Within GGA-PBEsol, Hf$_{4}$Pt$_{4}$Zn$_{3}$Cd (space group P$\bar{1}$) (ε$_{biax}$ = -1.2% in the (010) plane) is found to have a computed electronic band gap of 0.00 eV.

Within GGA-PBEsol, Y$_{2}$GeC (space group P6$_{3}$/mmc) is found to have a computed electronic band gap of 0.00 eV.

Within revTPSS, Rb2Ag2HfS4 (space group C222) is found to have a computed electronic band gap of 1.98 eV.

MnFe$_{2}$SiGe (space group Pmma) was studied in HSE, where its computed electronic band gap equals 0.00 eV.

Within GGA-PBEsol, BeMg$_{3}$S$_{2}$Se$_{2}$ (space group R3m) (ε$_{biax}$ = -0.75% in the (10$\bar{1}$0) plane) is found to have a computed electronic band gap of 2.41 eV.

Within PBEsol+D3, Rb$_{2}$PbI$_{4}$ (space group C2/m) is found to have a computed electronic band gap of 2.40 eV.

MoSn3S6Se2 (space group C2/m) was studied in r²SCAN, where its computed electronic band gap equals 0.00 eV.

In2CoNiBi2 (space group R3m) was studied in BEEF-vdW, where its computed electronic band gap equals 0.00 eV.

W$_{2}$Si (space group P$\bar{3}$1m) (ε$_{biax}$ = +2% in the (0001) plane) was studied in TASK, where its computed electronic band gap equals 0.00 eV.

Within LAK, L12 Mn$_{3}$Ge (ε$_{biax}$ = +1.6% in the (111) plane, all other strains zero) is found to have a computed electronic band gap of 0.00 eV. As measured, unstrained Mn3Ge (phase not stated) has a band gap of 0 eV (a metal, no gap).

orthorhombic lead(II) chloride was studied in SCAN+rVV10, where its computed electronic band gap equals 4.17 eV. In experiments on it, the band gap is 4.86 eV (probably a direct gap, at an unstated temperature, from optical spectra, on microcrystals embedded in NaCl).

Within HSE, In$_{2}$Ti$_{2}$O$_{7}$ (space group C2/m) (ε$_{biax}$ = +1% in the (001) plane) is found to have a computed electronic band gap of 4.80 eV.